Compound  Space group  Theory  Remark  E_form [eV/atom]  experiment
Rh3Ti5  Im-3m  PET-OMat-S (machine-learned potential)  -  -0.63  -
Ba4RhAu  C2/m  PBEsol  -  -0.34  -
ZrAu4  I4/m  HSE06  -  -0.44  -
PbPdF6  R-3m  r²SCAN  -  -1.95  -
IrY4S3  Cmmm  rSCAN  doubtful: it includes the strain energy of another functional's geometry  -1.92  -
GaTi3N2  P63/mmc  BLYP  doubtful: it includes the strain energy of another functional's geometry  -1.29  -
Na2AgAsS4  Pmn21  PBEsol  -  -0.50  -
Ti5In4Ge  P4/mmm  r²SCAN  -  -0.30  -
Mg2Cd2Se3Te  C2  r²SCAN  -  -1.03  -
Hf3Pb2CaO9  Cmmm  r²SCAN  -  -3.08  -
AgCo2Mg6  P-3m1  r²SCAN  -  0.09  -
Pt2LaGeSb  P4/nmm  PET-OMat-S (machine-learned potential)  -  -0.94  -
NiHf  P31m  HSE06  doubtful: it includes the strain energy of another functional's geometry  -0.38  NiHf (Cmcm): formation enthalpy -96.6 kJ/mol (298 K, direct synthesis calorimetry)
SnAl2C  R-3m  RPA@r²SCAN  -  -0.05  -
Sc2Ba2O5  C2/m  r²SCAN  -  -3.41  -
Cd2Ag3CuGe2S4Se4  C2  PET-MAD-S 1.6 (machine-learned potential)  -  -0.42  -
Sn2Ag3Cu3Sb2  Pm  r²SCAN-L  doubtful: it includes the strain energy of another functional's geometry  0.13  -
PbZn3S3Te  R3m  PBEsol  -  -0.54  -
In3Al5Cu4Fe2  C2  PET-OMat-S (machine-learned potential)  -  -0.04  -
Ir5Mo  Cmmm  PBEsol  -  -0.21  -
PtTa2  I4/mmm  PET-OMat-S (machine-learned potential)  -  -0.44  -
Hf2In2O7  C2/m  MACE-MPA-0 (machine-learned potential)  -  -2.68  -
MoNbB2  Amm2  SevenNet-0 (machine-learned potential)  -  -0.72  -
In5P4Sb  R3m  r²SCAN+D3(BJ)  doubtful: it includes the strain energy of another functional's geometry  -0.29  -